According to r2SCAN, Ti2NiB3 in Cmcm, #63 has an atomic volume of 9.4 Å^3/atom. According to r2SCAN+rVV10, CaMgTe2 in R-3m has an atomic volume of 28.9 Å^3/atom. At the r2SCAN+rVV10 level, chalcopyrite BeCN2 in I-42d shows an atomic volume of 6.1 Å^3/atom. At the r2SCAN level, B4N4Se3 in P2 shows an atomic volume of 16.8 Å^3/atom. According to r2SCAN+rVV10, Mn2Au3Sb3 in R3m, #160 has an atomic volume of 23.1 Å^3/atom. According to r2SCAN, Mn3CSb in R-3m has an atomic volume of 13.9 Å^3/atom. According to r2SCAN+rVV10, Sn2Ge2Sb5 in R3m, #160 has an atomic volume of 29.9 Å^3/atom. According to SCAN, Be5B12 in R3m, #160 has an atomic volume of 7.5 Å^3/atom. At the r2SCAN level, BaSnMoO6 in P-1, #2 shows an atomic volume of 15.0 Å^3/atom. At the r2SCAN+U level, Ti2TaO6 in P-421m, #113 shows an atomic volume of 11.1 Å^3/atom. According to r2SCAN+rVV10, Sn2O4Se in P2, #3 has an atomic volume of 15.3 Å^3/atom. At the r2SCAN level, Pa2CrSi2 in Amm2, #38 shows an atomic volume of 19.4 Å^3/atom. At the r2SCAN+rVV10 level, ScGeO2(BO3) in P21/c, #14 shows an atomic volume of 9.6 Å^3/atom. According to r2SCAN+rVV10, Cu2Hg2SnSe5 in C2, #5 has an atomic volume of 25.1 Å^3/atom. At the r2SCAN+rVV10 level, In3AsS6 in C2/m shows an atomic volume of 22.1 Å^3/atom. Experiment gives CdSe (P63mc) a volume of 28.05 Å³/atom (diffraction). According to r2SCAN+rVV10, zinc blende CdSe in F-43m, #216 has an atomic volume of 28.4 Å^3/atom.